Calculated properties

* ZnGa2Se4 [P-42m]: TPSSh computed widest gap near the Fermi level 1.982 eV, computed gap between filled and empty levels 1.982 eV [experimental value: ZnGa2Se4 (defective stannite, I-42m): band gap 2.44 eV (single crystal, 0 K, temperature-dependent optical absorption)]
* Ga8P3As3Sb2 [Amm2]: HSE computed widest gap near the Fermi level 1.100 eV, computed gap between filled and empty levels 1.100 eV
* OsRuP4 [P2/m]: GGA-PBEsol computed widest gap near the Fermi level 0.607 eV, computed gap between filled and empty levels 0.607 eV
* orthorhombic SiO2 (silica) [Ibam]: DD-r2SCANH computed widest gap near the Fermi level 10.40 eV, computed gap between filled and empty levels 10.40 eV [experimental value: SiO2 (amorphous, fused silica): band gap 9.0 eV (298 K)]
* tetragonal La2Cd2PSbO2 [P4mm], N dopant on an O site (N(O)), sublattice concentration 1/8: DFT-LDA computed widest gap near the Fermi level 0.680 eV, computed gap between filled and empty levels 0.000 eV
* Cd2HgS3 [P63mc]: PBEsol0 computed widest gap near the Fermi level 1.960 eV, computed gap between filled and empty levels 1.960 eV
* SrBeAsH [P4/nmm]: r²SCAN computed widest gap near the Fermi level 1.446 eV, computed gap between filled and empty levels 1.446 eV
* tetragonal Al2GeS [I-42d], P dopant on a Ge site (P(Ge)), sublattice concentration 1/8: r²SCAN computed widest gap near the Fermi level 1.434 eV, computed gap between filled and empty levels 0.000 eV
* rhombohedral Sn3PtS7Te [R3m]: GGA-PBEsol computed widest gap near the Fermi level 0.314 eV, computed gap between filled and empty levels 0.314 eV
* CrVO4-type PVO4 [Cmcm], Si substituting for P, 1 in 6: r2SCAN+D3(BJ) (remark: not the ground state) computed widest gap near the Fermi level 0.489 eV, computed gap between filled and empty levels 0.000 eV
* trigonal SiP (silicon phosphide) [P-3m1], Sn dopant on a Si site (Sn(Si)), sublattice concentration 1/18: HISS computed widest gap near the Fermi level 1.182 eV, computed gap between filled and empty levels 1.182 eV [experimental value: undoped SiP (Cmc21): band gap 1.71 eV]
* rhombohedral lead rhenium fluoride PbReF6 [R-3], neutral F self-interstitial (F(i)), 32-atom supercell: DD-r2SCANH computed widest gap near the Fermi level 4.264 eV, computed gap between filled and empty levels 0.000 eV, net spin moment of the cell 11 μB, largest spin moment on one atom 1.734 μB
* rhombohedral barium gadolinium oxide Ba3Gd4O9 [R3], neutral Gd monovacancy (V(Gd)) (site 1 of 4), 32-atom supercell: r²SCAN computed widest gap near the Fermi level 3.378 eV, computed gap between filled and empty levels 0.000 eV
* monoclinic CsKZnSn intermetallic [P2_1/m]: HISS (remark: doubtful) computed widest gap near the Fermi level 0.496 eV, computed gap between filled and empty levels 0.496 eV
* orthorhombic Ag3TaSe2Te2 [Cmm2], Br dopant on a Te site (Br(Te)), sublattice concentration 1/8: HSE computed widest gap near the Fermi level 1.035 eV, computed gap between filled and empty levels 1.029 eV, net spin moment of the cell 1 μB, largest spin moment on one atom 0.531 μB
* alpha-uranium(VI) oxide [P-3m1], neutral U monovacancy (V(U)), 36-atom supercell: DD-r2SCANH (remark: doubtful) computed widest gap near the Fermi level 2.172 eV [experimental value: UO3 (P-3m1): band gap 2.26 eV (film, UV-vis spectroscopy)]
* tetragonal tungsten(VI) oxide [P4/ncc], Au dopant on a W site (Au(W)), sublattice concentration 1/8: r²SCAN (remark: doubtful) computed widest gap near the Fermi level 0.780 eV [experimental value: undoped WO3 (phase not stated): band gap 2.8 eV (indirect, approximate)]
* orthorhombic Li2SiO3 (lithium metasilicate) [Cmc2_1]: HSEsol computed widest gap near the Fermi level 6.958 eV, computed gap between filled and empty levels 6.958 eV
* monoclinic silver chromium titanium sulfide AgCrTiS4 [P2], In dopant on a Ti site (In(Ti)) (site 2 of 2), sublattice concentration 1/4: HSE (remark: doubtful: the moment doesn't fit the electron count, so bands are partly filled on this k-mesh) computed widest gap near the Fermi level 1.179 eV, computed gap between filled and empty levels 0.000 eV, net spin moment of the cell 11.75 μB, largest spin moment on one atom 3.025 μB
* Y6ScGaN8 [R-3m], S substituting for N (site 2 of 4), 1 in 24: HSE computed widest gap near the Fermi level 1.180 eV, computed gap between filled and empty levels 0.000 eV
* monoclinic ordered In0.25Ga0.375Al0.375P [Pm], Ti dopant on an Al site (Ti(Al)) (site 2 of 3), sublattice concentration 1/6: HSE (remark: doubtful) computed widest gap near the Fermi level 1.541 eV
* rhombohedral CsNa2Bi intermetallic [R-3m], neutral Na monovacancy (V(Na)), 32-atom supercell: Hartree-Fock computed widest gap near the Fermi level 2.195 eV, computed gap between filled and empty levels 0.000 eV
* scheelite-type scandium vanadate: HSE computed widest gap near the Fermi level 3.977 eV, computed gap between filled and empty levels 3.977 eV [experimental value: ScVO4 (I41/amd): optical gap 3.49 eV (77 K, lowest band of the luminescence excitation spectrum)]
* ScGe2TaO8 [I-4], neutral Ge vacancy (site 2 of 2), 24-atom cell: HSE computed widest gap near the Fermi level 2.439 eV, computed gap between filled and empty levels 2.439 eV, net spin moment of the cell 4 μB, largest spin moment on one atom 0.834 μB